trigonal sodium chromium telluride (NaCrTe2) (space group P-3m1, #164) by DFT (r2SCAN) → computed lowest direct bandgap 1.16 eV
monoclinic strontium ruthenium oxide (Sr2Ru3O10) (space group C2/m, #12) by DFT (r2SCAN) → formation energy per atom -1.6 eV/atom
orthorhombic nickel manganese chromium oxide (NiMn2Cr2O8) (space group Imm2, #44) by DFT (r2SCAN) → magnetic moment per atom 0.8 μ_B/atom
trigonal magnesium aluminum hydride (MgAl2H8) (space group P-3m1, #164) by hybrid DFT (HSE06) → computed band-gap energy 5.8 eV
hexagonal calcium palladium oxide (Ca5Pd3O12) (space group P-62m, #189) by DFT (PBEsol) → maximum local magnetic moment 0.17 μ_B, spontaneous magnetization 0.08 T, modulus of the electron spin polarization P(EF) 47 %, ferromagnetic stabilization energy relative to the lowest competing magnetic order 6 meV per magnetic atom
orthorhombic chromium oxide (Cr5O12) (space group Pbcn, #60), element: Li by r2SCAN+U → average binding energy of interstitial Li 3.18 eV/atom, V_avg for Li intercalation 3.18 V, ΔV/V0 on Li insertion 1.0 %, lithium uptake in atoms per formula unit 0.5, energy above competing phases after full Li insertion 45 meV atom⁻¹
trigonal barium rhodium tantalum selenide (Ba2RhTaSe6) (space group P-3m1, #164) by DFT (r2SCAN) → formation energy per atom -1.4 eV/atom
monoclinic PbS2O7 (space group C2/c, #15) by r2SCAN+rVV10 → magnetic moment per atom 0.0 μ_B/atom
hexagonal europium fluoride (EuF2) (space group P-62m, #189) by DFT (r2SCAN) → atomic volume 15 Å³ per atom; vs expt.: EuF2 (Fm-3m): volume 16.23 Å³/atom (diffraction)
L21 Ru2MnGe, double counting: fixed, kelvin: 600 by PBEsol+DMFT at 600 K with a fixed double counting, paramagnetic → DMFT spectral gap in the paramagnetic state 0.0 eV, maximum persistent local magnetic moment along one axis in the paramagnetic state (DMFT) 3.2 μ_B, highest DMFT-calculated instantaneous local moment along the quantization axis 3.44 μ_B
cubic Nd3Pd3Bi4 intermetallic (space group I-43d, #220) by DFT (r2SCAN) → modulus of elasticity in shear 17 GPa, tensile modulus 48 GPa
trigonal CaCO3 (space group P321, #150) by hybrid DFT (HSE06) → computed lowest direct bandgap 7.45 eV, density ρ 2.67 g/cm^3, E_compound − E_competing phases 7 meV atom⁻¹; vs expt.: CaCO3 (hexagonal): density 2.71 g/cm³ (single crystal)